PtAgCu3 (R3m) was studied in PBE, where its E_form equals 0.00 eV/atom.
Within PET-OMAD-S (machine-learned potential), YCoGa5 (P4/mmm) (+1.5% isotropic strain within the (001) plane) is found to have an E(ε) − E(0) of 4.530 meV/atom and an average in-plane stress (tensile positive) of 2.567 GPa.
Ti3Mn3Sn2 (P-6m2) (uniaxial strain ∥ [0001]: +1%, transverse dimensions constant) was studied in PBE (remark: doubtful), where its density of states within about 0.2 eV of the Fermi energy equals 1.213 states/eV per atom, its electron spin polarization in an energy window around E_F equals -25.99 %, its largest local magnetic moment (spin contribution) equals 2.811 μB, its E(ε) − E(0) equals 0.831 meV/atom and its uniaxial stress σ (positive in tension) equals 1.528 GPa.
GeSi5 (P3m1) (P = 3 GPa) was studied in PBEsol0, where its calculated minimum direct energy gap equals 2.929 eV.
Within PBEsol, GaAlN2 (P3m1) (+2% isotropic strain within the (0001) plane) is found to have a unit cell dimension a of 3.209 Å, a c lattice constant of 5.043 Å, a calculated density of 4.605 g/cm³, a mean distance to the closest neighbouring atom of 1.924 Å, a shortest Al–X distance (X in the first shell) of 1.904 Å and a longest Al–X distance (X = first-shell neighbor) of 1.932 Å.
Within revPBE, hafnium titanate (HfTiO4) (P-4m2) (remark: doubtful: it includes the strain energy of another functional's geometry) is found to have an E_form of -2.96 eV/atom. In the lab, HfTiO4 (orthorhombic alpha-PbO2 type, disordered, Pbcn) shows a formation enthalpy of -2034 kJ/mol, or -3.513 eV/atom (powder, 298 K, oxide-melt solution calorimetry with tabulated oxide enthalpies).
Within rev-vdW-DF2, BVO4 (Cmmm) is found to have a volume per atom of 8.3 Å³ per atom.
AuCu3-type ScGa3 was studied in PBEsol, where its bulk modulus B equals 84 GPa.
zirconium nitride (ZrN) (P63/mmc) (uniaxial strain ε = -1% along [0001]) was studied in r2SCAN, where its calculated band-gap energy equals 0.00 eV. In experiments on unstrained ZrN (phase not stated), the band gap is 0 eV (metallic, no gap).
Within PBEsol, β-LiAl (Fd-3m) (-1% biaxial strain in the (111) plane) is found to have a unit cell dimension a of 6.284 Å, a calculated density of 1.816 g/cm³, a mean distance to the closest neighbouring atom of 2.712 Å, a shortest Al–X distance (X in the first shell) of 2.714 Å, a longest Al–X distance (X = first-shell neighbor) of 2.742 Å and an out-of-plane strain normal to (111) of 0.280 %. In experiments on unstrained LiAl (cubic, Fd-3m), a = 6.373 Å. In experiments on unstrained LiAl (δ, cubic, Fd-3m), the density is 1.725 g/cm³.
Within WC, a two-dimensional structure of CdHgBr4 is found to have a CBM depth below vacuum of 4.45 eV.
Within HSE06@PBE, Al3P2As (Imm2) (keeping the Ga3P2As lattice) is found to have a calculated band-gap energy of 2.13 eV.
TiSiC2 (P3m1) was studied in SCAN (remark: doubtful), where its CBM effective mass equals 0.95 m_e.
Within r2SCAN, Tl6SiGeF14 (Cmmm) is found to have a volume per atom of 16.7 Å³ per atom.
Rb2KCrO3 (P21/c) was studied in r2SCAN, where its largest local magnetic moment (spin contribution) equals 2.690 μB.
Within rVV10, FeZnO2 (P4mm) is found to have an E_form of -1.00 eV/atom.
ThNi2 (Fd-3m) was studied in LDA, where its E_form equals -0.38 eV/atom.
Within HSEsol, KBiTi2O6 (Fm-3m) is found to have a calculated minimum direct energy gap of 2.861 eV. In experiments on K0.5Bi0.5TiO3 (alloy, P4mm), the optical gap is 3.01 eV (ceramic, direct-gap Tauc plot, UV-visible Tauc plot).
Within optB86b-vdW, α-Sr2VO4 (I4/mmm) is found to have a magnetic moment of 0.12 μB per atom.
Pb2SSe (R-3m) (uniaxial strain ∥ [0001]: +4.5%, transverse dimensions constant) was studied in MACE-MPA-0 (machine-learned potential), where its E(ε) − E(0) equals 11.64 meV/atom and its uniaxial stress σ (positive in tension) equals 2.862 GPa.
HfZrN2 (P4/mmm) was studied in PBEsol, where its Θ_D (elastic) equals 581.1 K.
Within MEAM (force field), MoPt (P-6m2) (remark: without LO-TO splitting) is found to have a maximum zone-center phonon frequency (no LO-TO splitting) of 352 1/cm.
Tl2OsBr6 (Fm-3m) was studied in r2SCAN, where its volume per atom equals 30.4 Å³ per atom.
Within PBEsol, TiWRu2 (P4/mmm) (-4.5% biaxial (001) strain at constant perpendicular cell length) is found to have a density of states within about 0.2 eV of the Fermi energy of 0.653 states/eV per atom and a mean carrier speed at the Fermi energy of 5.225 10⁵ m/s.